Simulation summary

We ran PBEsol on Ga2BP3 (space group Cmc2_1) (+1.5% uniaxial strain along [010], other dimensions held) and found that its E(ε) − E(0) is 2.490 meV atom⁻¹ and its uniaxial stress (tension positive) is 3.139 GPa.
When the barium tantalum oxide BaTaO3 (space group Pm-3m) (on the lattice of BaScO3) is calculated with LDA (VWN), the DOS within ~0.2 eV of E_F is 0.256 states/eV per atom.
When BeAgVO4 (space group I-4) is calculated with PET-OMat-S (machine-learned potential), the Voigt–Reuss–Hill shear modulus is 28.71 GPa, the Young's modulus E in the Hill approximation is 75.36 GPa, the second-order elastic constant C11 is 110.8 GPa, the second-order elastic constant C12 is 44.62 GPa, the second-order elastic constant C13 is 49.67 GPa and the second-order elastic constant C33 is 94.56 GPa.
When intermetallic La2RuLi3 (space group R-3m) is calculated with LDA, the DOS within ~0.2 eV of E_F is 0.695 states/eV per atom.
When Ga2Al3PBi4 (space group R3m) is calculated with PBEsol+D3(BJ), the DOS within ~0.2 eV of E_F is 0.073 states/eV per atom.
When the magnesium rhodium aluminum silicide Mg3RhAl3Si2 (space group P-62m) is calculated with PBEsol, the wavenumber of the lowest-lying optical phonon at the Brillouin zone centre (negative if imaginary) is 156.6 cm⁻¹, the phonon-limited in-plane resistivity ρ_ab at 300 K is 17.38 uOhm cm, the ρ_ph(300 K) along c is 14.07 uOhm cm, the electron-phonon coupling constant λ is 0.419 and the electron MFP at 300 K is 8.356 nm.
When Cd3ZnSe3Te (space group Cm) (at 1.5 GPa) is calculated with r²SCAN, the wavenumber of the lowest-lying optical phonon at the Brillouin zone centre (negative if imaginary) is 26.33 cm⁻¹.
We ran mBEEF on delta′-niobium nitride (space group P6_3/mmc) (at 5 GPa) and found that its DOS within ~0.2 eV of E_F is 0.183 states/eV per atom and its average Fermi velocity is 4.768 10⁵ m/s.
We ran PBEsol on ZnS (zinc sulfide) (space group P3m1) (+2% biaxial strain in the (10-10) plane) and found that its average volume per atom is 20 Å^3/atom. In experiments on unstrained ZnS (4-layer polytype, P63mc), the volume is 19.81 Å³/atom (diffraction).
When La2GdPb9 (space group P-3m1) is calculated with PBEsol, the net magnetic moment μ is 0.6 μB per atom.
We ran PET-MAD-S 1.6 (machine-learned potential) on CTiV (space group P3m1) (1 + 1 superlattice) and found that its formation enthalpy is -0.7 eV/atom.
When the silver rubidium bismuth sulfide AgRbBi2S4 (space group C2) is calculated with r²SCAN (remark: without LO-TO splitting), the maximum zone-center phonon frequency (no LO-TO splitting) is 304 cm⁻¹.